Compound  Space group  Case  Functional  Result  observed
zb-CrSb  -  -  PBE  density of states within about 0.4 eV of the Fermi level 0.470 states/eV per atom; spin polarisation near the Fermi level 97.13 %; largest spin moment on one atom 3.088 μB  CrSb (P63/mmc): ordered moment 3.2 μB (for Cr, give or take 0.4, at 25 K, by polarised neutron diffraction, on a single crystal)
tetragonal intermetallic La2CoIn8  P4/mmm  -  r²SCAN+rVV10  density of states within about 0.4 eV of the Fermi level 0.448 states/eV per atom  -
tetragonal Sr3CuFe2O6 (strontium copper iron oxide)  P4/mmm  +0.75% axial strain in the [100] direction  PBE  density of states within about 0.4 eV of the Fermi level 0.383 states/eV per atom; spin polarisation near the Fermi level -59.89 %; largest spin moment on one atom 3.018 μB; energy relative to the unstrained cell 0.405 meV/atom; uniaxial stress, positive in tension 1.358 GPa  -
orthorhombic NbMo3S8 (niobium molybdenum sulfide)  Imm2  +1% biaxial (001) strain at constant perpendicular cell length  GFN1-xTB (tight binding)  density of states within about 0.4 eV of the Fermi level 0.330 states/eV per atom  -